| Formula | Symmetry | System | Method | Volume [Å3/atom] | measured |
|---|---|---|---|---|---|
| InGaPSb | Pmm2 | - | DFT-PBE | 28.1 | - |
| IrCo | C2/m | - | DFT-PBE | 12.8 | - |
| VWGe₂Si₂ | P4/mmm | (001) biaxial strain, ε = -1% | DFT-PBEsol | 13.5 | - |
| ordered Mg₀.₅Cd₀.₅O | P3m1 | - | MACE-MPA-0 (machine-learned potential) | 14.5 | - |
| Ta₃Nb₃CN₅ | Cm | (001) biaxial strain, ε = +1.6% | MACE-MPA-0 (machine-learned potential) | 11.1 | - |
| indium scandium nitride In₅ScN₆ | Cm | - | DFT-PBEsol | 15.2 | - |
| Mg₄As₂O₉ | P3̄c1 | P3̄c1-type order, 50% pairs of dissimilar atoms | MACE-MPA-0 (machine-learned potential) | 10.2 | - |
| corundum-type Ti₂O₃ | R3̄c | - | MACE-MPA-0 (machine-learned potential) | 10.6 | volume = 10.53 Å³/atom (diffraction) |
| ordered Hf₀.₂₅Zr₀.₇₅Se₂ | R3̄m | - | DFT-PBE | 22.4 | - |
| iridium platinum nickel silicide Ir₃PtNiSi₅ | P4mm | - | DFT-PBE | 13.3 | - |
| ordered AlP₀.₅As₀.₅ | R3m | (0001) biaxial strain, ε = +2.4% | WC | 22.4 | - |
| Cd2HgS2Se | P3m1 | at 1.5 GPa | Stillinger-Weber (force field) | 25.2 | - |